Compound	Space group	System	Functional	Result	expt.
ZrO2	Pca21	(100) surface, 5.3 Å film	HSE06@PBE	calculated energy band gap 5.66 eV	bulk ZrO2 (phase not stated): band gap 5.8 eV
orthorhombic ordered In0.5Ga0.5P	Pmn2_1	(100) facet, film thickness 8.0 Å	HSE06@PBE	calculated minimum direct energy gap 2.591 eV	bulk In0.5Ga0.5P (alloy, F-43m): band gap 1.9 eV (295 K)